DFT results

BiInSe2S (space group R3m)
functional: r2SCAN+rVV10
cell volume per atom: 26.3 Å^3/atom

ordered Cs0.5Li0.5Br (space group P4/nmm)
functional: PBEsol, quasi-harmonic to first order
direction-averaged linear CTE at 300 K from PBEsol: 50.4 ppm/°C
mode-averaged Grüneisen parameter at 300 K calculated with the PBEsol functional: 1.88
(∂P/∂T)_V at 300 K from PBEsol: 2.31 MPa/K

TiCoGe (space group P-62m)
functional: GGA-PBEsol
ρ_calc: 7.49 g/cm^3
D(E_F): 0.76 per eV per atom

RbHgF3 (space group P2_1/m)
functional: r²SCAN
cell volume per atom: 25.1 Å^3/atom
experimental value: RbHgF3 (Pm-3m): volume 17.86 Å³/atom (diffraction)

Ti3N2H (space group Immm)
functional: r²SCAN
intrinsic resistivity at 300 K: 26.9 μΩ·cm

LiBeSnF7 (space group P2_1/c)
functional: r2SCAN+rVV10
net magnetic moment μ: 0.00 μB/atom

SrBiAs (space group P2_1/m)
functional: r²SCAN
cell volume per atom: 30.8 Å^3/atom

Ta4MoTe2 (space group I4/mmm)
functional: r2SCAN+rVV10
fraction of incident solar radiation absorbed by a flat surface: 47 %
plasmonic FOM (−Re ε/Im ε) at 633 nm: 0.00
spectral reflectance at 633 nm: 52 %